{"formula": "face-centered tetragonal In", "measured": "volume = 25.49 Å³/atom (diffraction)", "xc": "RPBE", "volume [Å³/atom]": 28.8}
{"formula": "lorándite TlAsS2", "measured": "volume = 25.61 Å³/atom (diffraction)", "xc": "BEEF-vdW", "volume [Å³/atom]": 30.6}
{"formula": "BaSn2S5", "sg": "Pccn", "measured": "volume = 25.21 Å³/atom (293 K, diffraction)", "xc": "BLYP", "volume [Å³/atom]": 29.1}
{"formula": "MnGeAs2", "sg": "I-42d", "xc": "optB88-vdW", "volume [Å³/atom]": 23.5}
{"formula": "CsLaP4O12", "sg": "P21", "measured": "volume = 16.23 Å³/atom (293 K, diffraction)", "xc": "rev-vdW-DF2", "volume [Å³/atom]": 16.4}
{"formula": "Ta4AlC3 MAX phase", "measured": "volume = 12.64 Å³/atom (293 K, diffraction)", "xc": "PBE", "volume [Å³/atom]": 12.9}
{"formula": "Ni3B", "sg": "Pnma", "measured": "volume = 9.48 Å³/atom (293 K, diffraction)", "xc": "PBE", "volume [Å³/atom]": 9.5}
{"formula": "1T-PtS2", "measured": "volume = 18.26 Å³/atom (diffraction)", "xc": "r²SCAN0", "volume [Å³/atom]": 20.7}
{"formula": "dreyerite (BiVO4)", "measured": "volume = 14.63 Å³/atom (diffraction)", "xc": "PBE+D3", "volume [Å³/atom]": 14.5}
{"formula": "C15 CaAl2", "sg": "Fd-3m", "measured": "volume = 21.49 Å³/atom (diffraction)", "xc": "OFR2", "volume [Å³/atom]": 20.9}
{"formula": "vacancy-ordered double perovskite Cs2TeBr6", "sg": "Fm-3m", "measured": "volume = 35.71 Å³/atom (diffraction)", "xc": "SCAN", "volume [Å³/atom]": 37.0}
{"formula": "Tl2CeP2S7", "sg": "P21/c", "measured": "volume = 25.06 Å³/atom (175 K, diffraction)", "xc": "vdW-DF2", "volume [Å³/atom]": 28.9}